Simulation summary

## TiFePtNi intermetallic (space group Pmmm, #47)
PBE results
density of electronic states g(E) within roughly 0.2 eV on either side of the Fermi level: 0.473 states/eV per atom
mean Fermi velocity ⟨vF⟩: 3.159 10⁵ m/s
DOS spin polarization near EF: -83.72 %
largest local magnetic moment (spin contribution): 2.211 μB

## orthorhombic tridymite (SiO2) (space group C2221)
PBEsol results
remark: without LO-TO splitting
ω_max(Γ): 1240 cm-1
measured: SiO2 (P42/mnm): highest zone-centre phonon 966.2 cm⁻¹ (Raman)

## In3Au3GaSb (space group R3m)
MACE-MPA-0 (machine-learned potential) results
lowest Γ-point phonon frequency excluding acoustic modes (imaginary reported as negative): 24.43 cm-1

## Ge2TeS (space group P4/mmm, #123)
r²SCAN results
arithmetic mean of the Voigt and Reuss shear moduli: 44.59 GPa
VRH Young's modulus: 106.5 GPa
single-crystal elastic constant C11: 115.4 GPa
single-crystal elastic constant C12: 54.37 GPa
single-crystal elastic constant C13: 3.25 GPa
single-crystal elastic constant C33: 169.5 GPa

## chromium niobium oxide CrNbO4 (space group Cmmm, #65)
PET-OMat-S (machine-learned potential) results
lowest Γ-point phonon frequency excluding acoustic modes (imaginary reported as negative): -143.4 cm-1

## Ta5TiC3Si3 (space group Cm), -2.25% biaxial strain in the (001) plane
PET-OMAD-S (machine-learned potential) results
V/N: 13.4 Å³ per atom

## CaCN2 (space group R-3m, #166), +1.5% shear strain between [0001] and [1-100]
GLLB-SC results
electron effective mass m*: 0.61 m₀

## RhCo3 intermetallic (space group P21/m, #11)
LDA results
unit-cell edge length a: 5.875 Å
lattice parameter b: 2.528 Å
c-axis lattice parameter: 5.899 Å
density ρ: 10.62 g/cm3
average nearest-neighbour interatomic distance: 2.397 Å
β (conventional cell): 93.73 °

## barium strontium hafnium oxide BaSrHf2O6 (space group P4/mmm, #123), -1% uniaxial strain along [110]
RPBE results
direction-averaged hole mass mh (harmonic mean): 1.309 m₀
energy difference ΔE with respect to the unstrained lattice: 1.161 meV/atom
applied uniaxial stress (σ > 0 for tension): -2.322 GPa

## Sn2SSe3 (space group P3m1, #156), -1% biaxial strain in the (0001) plane
LDA results
V/N: 23.5 Å³ per atom

## indium aluminum nitride InAl2N3 (space group Cmc21, #36), -2% biaxial strain in the (001) plane
PET-OMat-S (machine-learned potential) results
energy difference ΔE with respect to the unstrained lattice: 12.06 meV/atom
avg. in-plane stress (+ = tension): -8.159 GPa

## WC-type NbN, +1% biaxial strain in the (0001) plane
PBE results
V/N: 11.1 Å³ per atom
measured: unstrained NbN (P-6m2): volume 10.44 Å³/atom (diffraction)

## platinum selenide PtSe2, 2D slab, -2.4% uniaxial strain in its plane, at right angles to a shortest lattice vector
GLLB-SC results
remark: doubtful
electron effective mass m*: 0.30 m₀

## Sc2InAl2N5 (space group R-3m), +1% uniaxial strain along [0001]
PBEsol results
V/N: 10.4 Å³ per atom

## gallium scandium oxide Ga3ScO6 (space group R-3, #148), R-3 order with 29% unlike pairs
MACE-MPA-0+D3(BJ) (machine-learned potential) results
enthalpy of formation: -2.47 eV atom⁻¹

## titanium niobium nitride Ti3NbN4 (space group I4/mmm, #139), +1% biaxial strain in the (110) plane
PBE results
strain along the (110) plane normal: -0.660 %

## barium calcium titanium oxide BaCaTi2O6 (space group P4/mmm, #123)
PW91 results
electron effective mass m*: 0.55 m₀

## Sr2AsF (space group P4/mmm)
LDA results
V/N: 24.7 Å³ per atom

## NaMgAs (space group P4/nmm), -1% uniaxial strain along [100]
PET-OMat-S+D3(BJ) (machine-learned potential) results
energy difference ΔE with respect to the unstrained lattice: 0.523 meV/atom
applied uniaxial stress (σ > 0 for tension): -0.759 GPa

## Hf2SSe3 (space group P3m1, #156), -1% biaxial strain in the (0001) plane
rev-vdW-DF2 results
V/N: 24.0 Å³ per atom

## RbTe2Se6 (space group R-3m, #166)
PET-MAD-S 1.6 (machine-learned potential) results
V/N: 34.9 Å³ per atom

## Co3Ag intermetallic (space group Pmmm, #47), on the lattice of Co3Pd
PW91 results
density of electronic states g(E) within roughly 0.2 eV on either side of the Fermi level: 1.029 states/eV per atom
mean Fermi velocity ⟨vF⟩: 2.957 10⁵ m/s
DOS spin polarization near EF: -72.39 %
largest local magnetic moment (spin contribution): 1.679 μB

## Ga2PCl (space group Pmn21)
PBE results
lowest Γ-point phonon frequency excluding acoustic modes (imaginary reported as negative): -59.41 cm-1

## AuCuSn2 intermetallic (space group P-3m1, #164), +3% uniaxial strain along [0001]
PBEsol results
V/N: 20.6 Å³ per atom